{"compound": "AlCoNiCu", "space_group": "Pmmm, No. 47", "method": "HSE03", "calculated energy band gap [eV]": 0.00}
{"compound": "Ni6BSn2", "space_group": "Fm-3m, No. 225", "system": "(111) facet, 8.7 Å slab", "method": "HSE06", "calculated energy band gap [eV]": 0.00}
{"compound": "Hf5C4N", "space_group": "Immm, No. 71", "method": "r2SCAN", "calculated energy band gap [eV]": 0.00}
{"compound": "Cd5STe4", "space_group": "I-4m2, No. 119", "system": "(100) facet, 4.5 Å slab", "method": "r2SCAN", "calculated energy band gap [eV]": 1.98}
{"compound": "L10 PtHg", "system": "(110) facet, 16.8 Å slab", "method": "HSE06", "calculated energy band gap [eV]": 0.00}
{"compound": "Pb3CdS2Se2", "space_group": "R-3m, No. 166", "system": "(11-20) facet, 6.2 Å slab", "method": "PBEsol", "calculated energy band gap [eV]": 0.36}
{"compound": "rock-salt CaPo", "method": "DD-r2SCANH", "calculated energy band gap [eV]": 2.45}
{"compound": "MgBe2P2", "space_group": "P-3m1, No. 164", "system": "(11-20) facet, 9.1 Å slab", "method": "HSE06", "calculated energy band gap [eV]": 1.50}
{"compound": "Hg3Se2Te", "space_group": "Cc, No. 9", "system": "(010) facet, 13.3 Å slab", "method": "PBEsol", "calculated energy band gap [eV]": 0.21}
{"compound": "Ag3TeSe3Br", "space_group": "R3m, No. 160", "method": "PBEsol", "calculated energy band gap [eV]": 0.60}
{"compound": "TiVRhGa", "space_group": "F-43m, No. 216", "system": "(110) facet, 8.6 Å slab", "method": "r2SCAN+D3(BJ)-ATM", "calculated energy band gap [eV]": 0.00}
{"compound": "Sc7Co2S2", "space_group": "Imm2, No. 44", "system": "(010) facet, 20.3 Å slab", "method": "PBEsol", "calculated energy band gap [eV]": 0.00}
{"compound": "Ta7V6", "space_group": "R-3m, No. 166", "system": "(10-11) facet, 8.6 Å slab", "method": "r2SCAN", "calculated energy band gap [eV]": 0.00}
{"compound": "RhNi3Si2", "space_group": "Pmc21", "system": "(010) surface, 13.8 Å film", "method": "HSE06", "calculated energy band gap [eV]": 0.00}
{"compound": "Ba2Sr2P2O", "space_group": "I4/mmm, No. 139", "system": "(100) facet, 9.6 Å slab", "method": "LDA", "calculated energy band gap [eV]": 0.70}
{"compound": "Pd4Au5", "system": "thin (100)-oriented layer, approx. thickness: 8 Å, orientation: {110} (parent cubic basis), substitution: Zn for outermost Au", "method": "HSE12s+SOC", "calculated energy band gap [eV]": 0.00}
{"compound": "MgIr2Zn6", "space_group": "R-3m, No. 166", "system": "(11-20) facet, 10.9 Å slab", "method": "HSE06", "calculated energy band gap [eV]": 0.00}
{"compound": "Sc6Au5Ga", "space_group": "Cmmm", "system": "(010) surface, 14.3 Å film", "method": "HSE06", "calculated energy band gap [eV]": 0.00}
{"compound": "Sc4GaC2Sb", "space_group": "P-6m2, No. 187", "system": "(11-20) facet, 8.3 Å slab", "method": "r2SCAN+SOC", "calculated energy band gap [eV]": 0.00}
{"compound": "AgRa2ReS6", "space_group": "Fm-3m, No. 225", "method": "r2SCAN", "calculated energy band gap [eV]": 0.00}
{"compound": "Pb3Sn2Se2Te3", "space_group": "C2/m, No. 12", "system": "(100) facet, 19.1 Å slab", "method": "HSE06", "calculated energy band gap [eV]": 0.51}
{"compound": "CaIrO3", "space_group": "Cmcm", "system": "(110) surface, 9.0 Å film", "method": "BLYP", "calculated energy band gap [eV]": 0.00, "measured": "bulk CaIrO3 (post-perovskite, Cmcm): band gap 0.34 eV (resistivity)"}
{"compound": "Ag3O4", "system": "thin (010)-oriented layer, about 9 Å thick, with sulfur in place of the outermost oxygen", "method": "BLYP", "calculated energy band gap [eV]": 0.00}
{"compound": "Cd4ZnHgSe5Te", "space_group": "Cm, No. 8", "method": "HSE06", "calculated energy band gap [eV]": 0.97}
{"compound": "Ta5Mo4Ni", "space_group": "P4/mmm", "system": "(110) surface, 4.5 Å film", "method": "BEEF-vdW", "calculated energy band gap [eV]": 0.00}
{"compound": "Pd8Si2P", "space_group": "C2/m, No. 12", "system": "(110) facet, 11.6 Å slab", "method": "r2SCAN", "calculated energy band gap [eV]": 0.00}
{"compound": "NbPtGe", "space_group": "Pnma, No. 62", "system": "(001) facet, 7.5 Å slab", "method": "TM", "calculated energy band gap [eV]": 0.00, "measured": "bulk NbPtGe (Pnma): band gap 0 eV (metallic, no gap)"}
{"compound": "Ag2Zn8Ga", "space_group": "C2/m, No. 12", "system": "(100) facet, 20.1 Å slab", "method": "LDA", "calculated energy band gap [eV]": 0.00}
{"compound": "BiSbSeTe2", "space_group": "Cm, No. 8", "system": "freestanding sheet, 1-layer slab", "method": "r2SCAN+D3(BJ)", "calculated energy band gap [eV]": 1.08}
{"compound": "InNbO3", "space_group": "R-3, No. 148", "method": "GW (G0W0@r2SCAN)", "calculated energy band gap [eV]": 1.71}
{"compound": "Y2Cr2CSi2", "space_group": "C2/m, No. 12", "system": "(100) facet, 4.3 Å slab", "method": "PBEsol", "calculated energy band gap [eV]": 0.00}
{"compound": "Ga4BP4Sb", "space_group": "R3m", "method": "HISS", "calculated energy band gap [eV]": 0.00}